- LiZnN [F-43m]: GW (G0W0 from PBEsol) calculated electronic band gap 1.48 eV [expt.: band gap 1.98 eV (photoacoustic spectroscopy)]
- cubic TaWMoRu [F-43m]: DFT (PBEsol) (remark: without LO-TO splitting) maximum zone-center phonon frequency (no LO-TO splitting) 234 cm^-1
- tetragonal Al2AsSb [P-4m2]: DFT (PBE) stiffness matrix element C13 42.60 GPa, stiffness matrix element C33 90.21 GPa, stiffness matrix element C44 44.03 GPa, Poisson's ratio (Hill) 0.253, empirical Vickers hardness estimate 5.196 GPa, aggregate compressional wave velocity VP 5.211 km/s
- tetragonal AlBP2 [P-4m2], ε_biax = -1.5% in the (110) plane: DFT (PBE) volume per atom 15.7 A^3/atom
- HfPtSi [F-43m], +2.4% biaxial strain in the (001) plane: DFT (PBEsol) calculated smallest direct gap 1.925 eV
- SrGaSnH [P3m1], +4.5% uniaxial strain along [0001], other dimensions held: PBE+D3 strain energy 6.924 meV atom⁻¹, applied uniaxial stress (σ > 0 for tension) 2.163 GPa
- zinc-blende BP [F-43m], at 4 GPa: DFT (PBEsol) electron band mass 0.31 mₑ [expt.: BP (zincblende, F-43m) at ambient pressure: electron mass 0.67 m_e (300 K)]
- hexagonal KSnBi [P63mc]: DFT (PBEsol) volume per atom 37.7 A^3/atom